Calculated properties

Within r²SCAN, CsSe3 in P-1 (ε = +2.4% along [001], all other strain components zero) is found to have a calculated lowest direct band-gap energy E_dir of 1.270 eV. In2Ga2ZnCuO8 in Pm (under uniaxial strain of -1% in the [010] direction) was studied in PBEsol, where its N(E) within ~0.4 eV of EF equals 0.171 states/eV per atom, its spin polarisation in the vicinity of the Fermi level equals -79.65 %, its largest atomic spin magnetic moment equals 0.611 μ_B, its strain energy equals 0.462 meV atom⁻¹ and its axial stress under uniaxial loading (tensile positive) equals -1.199 GPa. C6H4BrAsO2 in P1 (at 2 GPa) was studied in r²SCAN+D3(BJ), where its average volume per atom equals 11.9 Å3/atom. Within LDA, PtRhNiAl3 in P4mm (under uniaxial strain of -2.4% in the [110] direction) is found to have a calculated bandgap of 0.00 eV. TiVN2 in C2/m (+1.5% uniaxial strain along [001], other dimensions held) was studied in LAK, where its N(E) within ~0.2 eV of EF equals 0.313 states/eV per atom. Within mBEEF, NbTi2O6 in P-31m is found to have an average volume per atom of 10.6 Å3/atom. Y2Au2ZnHg2 in P-1 (P-1 order with 75% unlike pairs) was studied in PET-MAD-S 1.6 (machine-learned potential) (remark: doubtful: a label or description may not fit the structure that was computed), where its total-energy difference E − E(ordered Cm) equals -2.435 meV atom⁻¹. InAl5As4P2 in P3m1 (external pressure of 6 GPa) was studied in MACE-MPA-0+D3(BJ) (machine-learned potential), where its average volume per atom equals 21.4 Å3/atom. AgZnGaS3 in Cm (-1% biaxial strain parallel to (001)) was studied in r²SCANh, where its calculated bandgap equals 1.89 eV. HfZrSnO6 in P3m1 was studied in HSE06, where its calculated bandgap equals 4.17 eV. Within r²SCAN+D3(BJ), HfVPb3S10 in P3m1 is found to have an average volume per atom of 22.7 Å3/atom. Pb4SnSe2Te3 in R3m was studied in HSE06, where its calculated lowest direct band-gap energy E_dir equals 0.754 eV. Within PBEsol, CdTa2O6 (cadmium metatantalate) in P4_2/mnm (lattice fixed to that of ZnTa2O6) is found to have an average nearest-neighbour interatomic distance of 1.965 Å and an average Cd-site bond length (6 nearest neighbors) of 2.195 Å. ZrSnMoO6 in Cm was studied in rMS-RPBEl, where its N(E) within ~0.2 eV of EF equals 0.143 states/eV per atom, its spin polarisation in the vicinity of the Fermi level equals 98.13 % and its largest atomic spin magnetic moment equals 1.731 μ_B. Within evGW@r²SCAN, KIrSe2 in R-3m is found to have a calculated bandgap of 1.90 eV. Within HSE06, Hg9Li in Pmmm is found to have an average volume per atom of 24.7 Å3/atom. Within LDA, VAu3 in Pm-3m (tetrahedral spin order) is found to have a net magnetization of 0.00 Bohr magnetons per atom. Ag8Ge in I4/mmm (lattice fixed to that of Pd8Ge) was studied in PBEsol, where its second-order elastic constant C33 equals 275.5 GPa, its second-order elastic constant C44 equals 84.64 GPa, its polycrystalline Poisson's ratio ν (Hill average) equals 0.397, its speed of sound (longitudinal, polycrystalline) equals 5.094 km/s, its polycrystalline transverse sound velocity equals 2.106 km/s and its elastic Debye temperature θD equals 291.1 K. Experimentally, TiCr2 (P63/mmc) at ambient pressure has a volume of 14.05 Å³/atom (diffraction). TiCr2 in Fd-3m (external pressure of 16 GPa) was studied in r²SCAN-L, where its average volume per atom equals 12.3 Å3/atom. Within r²SCAN, Co6Al2BC in R-3m is found to have an average volume per atom of 10.4 Å3/atom. In experiments on AgGaS2 (I-42d), the volume is 21.15 Å³/atom (diffraction). AgGaS2 in P-4m2 was studied in PET-OMat-S (machine-learned potential), where its average volume per atom equals 22.0 Å3/atom. Within LDA, marcasite-type rhodium dinitride (ε = +1.6% along [010], all other strain components zero) is found to have a calculated bandgap of 0.00 eV. VPd7 in I4/mmm (+3% biaxial strain in the (110) plane, other dimensions held) was studied in r²SCAN (remark: doubtful: the average over energy may be far from the value at the Fermi level itself, and can even change the other way), where its N(E) within ~0.2 eV of EF equals 0.952 states/eV per atom. SiO2 (silicon(IV) oxide) in P2_1/c (ε_biax = -2.25% in the (100) plane, all other strains zero) was studied in PET-OMAD-S (machine-learned potential), where its strain energy equals 1.993 meV atom⁻¹ and its mean biaxial stress (tension positive) equals -0.937 GPa. C8H24Cl2CuN4O8 in P-1 was studied in rVV10, where its net magnetization equals 0.02 Bohr magnetons per atom. C5H13Cl3N2Cd in P2_1 was studied in rVV10, where its min. optical phonon freq. at Γ (imag. as negative) equals 27.24 cm-1. CSe2 (carbon diselenide) in P4_2/mnm was studied in vdW-DF-cx, where its calculated bandgap equals 2.33 eV. GaAl2N2As in P3m1 (+1.5% biaxial strain parallel to (10-10)) was studied in PBEsol, where its N(E) within ~0.4 eV of EF equals 0.165 states/eV per atom, its strain energy equals 4.946 meV atom⁻¹ and its mean biaxial stress (tension positive) equals 3.656 GPa. Within HSE06, BaAs3 in P2_1/c is found to have a conduction-band effective mass of 0.57 mₑ. KInCl3 in R-3 was studied in LDA, where its average volume per atom equals 28.3 Å3/atom. Co4Fe in R-3m was studied in PBEsol, where its N(E) within ~0.2 eV of EF equals 1.090 states/eV per atom, its spin polarisation in the vicinity of the Fermi level equals -58.32 % and its largest atomic spin magnetic moment equals 2.355 μ_B. Zn2HgTe3 in P1 (under uniaxial strain of +1.2% in the [001] direction) was studied in r²SCAN, where its average volume per atom equals 27.9 Å3/atom.